Calculated properties

DFT (PBE) predicts that pyrite-type CdS2 (Pa-3) has a Poisson's ratio (Hill average) of 0.332, a longitudinal speed of sound in a polycrystal of 4.398 km/s, a transverse speed of sound in a polycrystal of 2.205 km/s and an elastic Debye temperature of 263.2 K. DFT (PBEsol) gives Al2CoRu (Fm-3m) a Poisson's ratio (Hill average) of 0.258, a longitudinal speed of sound in a polycrystal of 7.090 km/s, a transverse speed of sound in a polycrystal of 4.047 km/s and an elastic Debye temperature of 580.5 K. vdW-DF gives Na2PtH6 (Fm-3m) a Poisson's ratio (Hill average) of 0.222, a longitudinal speed of sound in a polycrystal of 3.410 km/s, a transverse speed of sound in a polycrystal of 2.038 km/s and an elastic Debye temperature of 298.2 K. DFT (PBE) predicts that rock salt RbF has a Poisson's ratio (Hill average) of 0.281, a longitudinal speed of sound in a polycrystal of 3.391 km/s, a transverse speed of sound in a polycrystal of 1.871 km/s and an elastic Debye temperature of 216.3 K. Experimentally, RbF (Fm-3m) has a Poisson's ratio of 0.299 (NaCl structure, polycrystal, 298 K, Voigt-Reuss-Hill average of single-crystal constants, from single-crystal elastic constants), a longitudinal speed of sound of 3.416 km/s (rock salt, 295 K, Hill average of single-crystal constants, ultrasonic pulse), a transverse speed of sound of 1.82 km/s (rock salt, polycrystal) and a Debye temperature of 216 K (NaCl structure, 298 K, from Debye-Waller factors, X-ray/neutron diffraction or Mossbauer). DFT (PBE) predicts that HfC (Fm-3m) (cell parameters taken from NbC) has a Poisson's ratio (Hill average) of 0.242, a longitudinal speed of sound in a polycrystal of 7.008 km/s, a transverse speed of sound in a polycrystal of 4.090 km/s and an elastic Debye temperature of 603.1 K. As measured, unstrained HfC (Fm-3m) has a Poisson's ratio of 0.166 (polycrystal, 95% dense, 298 K). As measured, unstrained HfC (NaCl type, Fm-3m) has a Debye temperature of 549 K (calorimetric). DFT (PBEsol) predicts that TaGe (Fm-3m) (on the lattice of HfGe) has a Poisson's ratio (Hill average) of 0.290, a longitudinal speed of sound in a polycrystal of 3.999 km/s, a transverse speed of sound in a polycrystal of 2.173 km/s and an elastic Debye temperature of 268.4 K. DFT (PBE) predicts that vacancy-ordered double perovskite SnCs2Br6 (Fm-3m) has a Poisson's ratio (Hill average) of 0.270, a longitudinal speed of sound in a polycrystal of 1.885 km/s, a transverse speed of sound in a polycrystal of 1.057 km/s and an elastic Debye temperature of 102.9 K. DFT (PBEsol) gives WCs2Cl6 (Fm-3m) (cell parameters taken from Rb2WCl6) a Poisson's ratio (Hill average) of 0.302, a longitudinal speed of sound in a polycrystal of 2.734 km/s, a transverse speed of sound in a polycrystal of 1.457 km/s and an elastic Debye temperature of 162.4 K. DFT (PBEsol) gives rock salt HgTe (Fm-3m) (initial structure: rock salt) a Poisson's ratio (Hill average) of 0.352, a longitudinal speed of sound in a polycrystal of 2.921 km/s, a transverse speed of sound in a polycrystal of 1.397 km/s and an elastic Debye temperature of 155.6 K. When HgTe (F-43m) is measured, the Poisson's ratio is 0.344 (isotropic average of measured elastic constants), the longitudinal speed of sound is 2.76 km/s (298 K) and the Debye temperature is 141.5 K. DFT (PBE) gives rock salt CaO (Fm-3m) a Poisson's ratio (Hill average) of 0.215, a longitudinal speed of sound in a polycrystal of 7.889 km/s, a transverse speed of sound in a polycrystal of 4.750 km/s and an elastic Debye temperature of 646.4 K. In experiments on it, the Poisson's ratio is 0.21 (lime), the longitudinal speed of sound is 8.15 km/s (rock salt, polycrystal), the transverse speed of sound is 4.88 km/s (rock salt, polycrystal) and the Debye temperature is 680 K. DFT (PBEsol) gives rock salt ScN a Poisson's ratio (Hill average) of 0.190, a longitudinal speed of sound in a polycrystal of 9.975 km/s, a transverse speed of sound in a polycrystal of 6.172 km/s and an elastic Debye temperature of 907.5 K. As measured, it has a Debye temperature of 721 K. DFT (PBEsol) predicts that SrS (Fm-3m) (cell parameters taken from SrSe) has a Poisson's ratio (Hill average) of 0.172, a longitudinal speed of sound in a polycrystal of 4.503 km/s, a transverse speed of sound in a polycrystal of 2.833 km/s and an elastic Debye temperature of 300.0 K. LAK predicts that rock salt InN (Fm-3m) has a Poisson's ratio (Hill average) of 0.256, a longitudinal speed of sound in a polycrystal of 6.093 km/s, a transverse speed of sound in a polycrystal of 3.491 km/s and an elastic Debye temperature of 490.7 K. As measured, InN (P63mc) has a Debye temperature of 660 K (calorimetric, fit over narrow temperature range, heat capacity Debye fit). PBEsol+U predicts that Zr2CaBaO6 (Fm-3m) has a Poisson's ratio (Hill average) of 0.261, a longitudinal speed of sound in a polycrystal of 7.371 km/s, a transverse speed of sound in a polycrystal of 4.190 km/s and an elastic Debye temperature of 572.6 K. DFT (PBE) predicts that cubic BaTiO3 (Pm-3m) has a Poisson's ratio (Hill average) of 0.230, a longitudinal speed of sound in a polycrystal of 7.168 km/s, a transverse speed of sound in a polycrystal of 4.244 km/s and an elastic Debye temperature of 595.1 K. In the lab, BaTiO3 (P4mm) shows a Poisson's ratio of 0.3 (ceramic, approximate value), a longitudinal speed of sound of 5470 m/s, or 5.47 km/s (298 K, poled ceramic, along poling axis, constant D (piezoelectrically stiffened)) and a transverse speed of sound of 2.9 km/s. DFT (PBEsol) predicts that PbLa3 (Pm-3m) has a Poisson's ratio (Hill average) of 0.272, a longitudinal speed of sound in a polycrystal of 3.076 km/s, a transverse speed of sound in a polycrystal of 1.722 km/s and an elastic Debye temperature of 181.8 K. rSCAN gives MgAgAs-type PtTiGe a Poisson's ratio (Hill average) of 0.308, a longitudinal speed of sound in a polycrystal of 5.220 km/s, a transverse speed of sound in a polycrystal of 2.748 km/s and an elastic Debye temperature of 352.1 K. rev-vdW-DF2 predicts that diamond cubic Sn has a Poisson's ratio (Hill average) of 0.274, a Vickers hardness (empirical estimate) of 3.066 GPa, a longitudinal speed of sound in a polycrystal of 3.454 km/s, a transverse speed of sound in a polycrystal of 1.929 km/s and an elastic Debye temperature of 193.4 K. When it is measured, the Debye temperature is 210 K (gray). When Sn (I41/amd) is measured, the Vickers hardness is 5 kgf/mm², the longitudinal speed of sound is 3380 m/s (293 K) and the transverse speed of sound is 1594 m/s (293 K). When Sn (tetragonal, I41/amd) is measured, the Poisson's ratio is 0.33 (298 K). DFT (r2SCAN) predicts that SnSi7 (P-43m) (on the lattice of GeSi7) has a Poisson's ratio (Hill average) of 0.269, a longitudinal speed of sound in a polycrystal of 7.781 km/s, a transverse speed of sound in a polycrystal of 4.377 km/s and an elastic Debye temperature of 530.6 K. DFT (PBE) gives W (Im-3m) a Poisson's ratio (Hill average) of 0.291, a longitudinal speed of sound in a polycrystal of 5.142 km/s, a transverse speed of sound in a polycrystal of 2.793 km/s and an elastic Debye temperature of 367.8 K. Experimentally, it has a Poisson's ratio of 0.283 (298 K), a longitudinal speed of sound of 5180 m/s (298 K, annealed), a transverse speed of sound of 2890 m/s, or 2.89 km/s (298 K, annealed) and a Debye temperature of 310 K (3-layer polytype, calorimetric, fitted where Cm = half of 3R). DFT (PBEsol) predicts that α-SnCsI3 has a Poisson's ratio (Hill average) of 0.301, a longitudinal speed of sound in a polycrystal of 2.551 km/s, a transverse speed of sound in a polycrystal of 1.360 km/s and an elastic Debye temperature of 125.6 K. DFT (PBE) predicts that AlRhMnTa (F-43m) has a Poisson's ratio (Hill average) of 0.276, a longitudinal speed of sound in a polycrystal of 5.883 km/s, a transverse speed of sound in a polycrystal of 3.271 km/s and an elastic Debye temperature of 448.5 K. DFT (PBE) gives cubic TiPbO3 (Pm-3m) a Poisson's ratio (Hill average) of 0.277, a longitudinal speed of sound in a polycrystal of 6.051 km/s, a transverse speed of sound in a polycrystal of 3.360 km/s and an elastic Debye temperature of 479.9 K. In experiments on TiPbO3 (perovskite, P4mm), the Poisson's ratio is 0.2 (ceramic, approximate). In experiments on TiPbO3 (P4mm), the Debye temperature is 337 K (polycrystal, calorimetric, specific heat). DFT (r2SCAN) predicts that Ti4C3N (Pm-3m) has a Poisson's ratio (Hill average) of 0.198, a longitudinal speed of sound in a polycrystal of 10.47 km/s, a transverse speed of sound in a polycrystal of 6.422 km/s and an elastic Debye temperature of 980.2 K. DFT (PBE) gives rock-salt SrSe (Fm-3m) a Poisson's ratio (Hill average) of 0.230, a longitudinal speed of sound in a polycrystal of 4.185 km/s, a transverse speed of sound in a polycrystal of 2.477 km/s and an elastic Debye temperature of 259.3 K. DFT (r2SCAN) predicts that AlPO4 (I-4) (remark: doubtful) has a Poisson's ratio (Hill average) of 0.102, a longitudinal speed of sound in a polycrystal of 4.863 km/s, a transverse speed of sound in a polycrystal of 3.237 km/s and an elastic Debye temperature of 423.9 K. Experimentally, AlPO4 (α-quartz type, P3121) has a Poisson's ratio of 0.09 (298 K, Hill average from single-crystal constants, ultrasonic pulse), a longitudinal speed of sound of 5.29 km/s (298 K, Hill average from single-crystal constants, ultrasonic pulse), a transverse speed of sound of 3.55 km/s (298 K, Hill average from single-crystal constants, ultrasonic pulse) and a Debye temperature of 492.5 K (298 K, from elastic constants, ultrasonic pulse). DFT (PBE) gives NiK2F6 (Fm-3m) a Poisson's ratio (Hill average) of 0.285, a longitudinal speed of sound in a polycrystal of 3.359 km/s, a transverse speed of sound in a polycrystal of 1.843 km/s and an elastic Debye temperature of 244.1 K. DFT (PBEsol) predicts that Cs4SeS4 (P-43m) has a Poisson's ratio (Hill average) of 0.295, a longitudinal speed of sound in a polycrystal of 2.502 km/s, a transverse speed of sound in a polycrystal of 1.350 km/s and an elastic Debye temperature of 134.9 K. BLYP predicts that VLi3S4 (P-43m) has a Poisson's ratio (Hill average) of 0.250, a longitudinal speed of sound in a polycrystal of 3.634 km/s, a transverse speed of sound in a polycrystal of 2.098 km/s and an elastic Debye temperature of 226.5 K. DFT (PBE) gives galena (PbS) (Fm-3m) a Poisson's ratio (Hill average) of 0.260, a longitudinal speed of sound in a polycrystal of 3.575 km/s, a transverse speed of sound in a polycrystal of 2.037 km/s and an elastic Debye temperature of 224.4 K. In experiments on it, the Poisson's ratio is 0.28 (rock salt, ultrasonic sound velocity), the longitudinal speed of sound is 3450 m/s (300 K, ultrasonic pulse-echo), the transverse speed of sound is 1900 m/s (300 K, ultrasonic pulse-echo) and the Debye temperature is 227 K (cubic, single crystal). DFT (r2SCAN) gives SnCs2I6 (Fm-3m) a Poisson's ratio (Hill average) of 0.271, a longitudinal speed of sound in a polycrystal of 1.943 km/s, a transverse speed of sound in a polycrystal of 1.089 km/s and an elastic Debye temperature of 100.6 K. DFT (PBEsol) gives cubic TiCaO3 a Poisson's ratio (Hill average) of 0.255, a longitudinal speed of sound in a polycrystal of 9.211 km/s, a transverse speed of sound in a polycrystal of 5.281 km/s and an elastic Debye temperature of 776.9 K. When TiCaO3 (Pnma) is measured, the Debye temperature is 750 K. When TiCaO3 (perovskite, Pnma) is measured, the Poisson's ratio is 0.25, the longitudinal speed of sound is 8.84 km/s (isotropic aggregate) and the transverse speed of sound is 5.07 km/s (isotropic aggregate).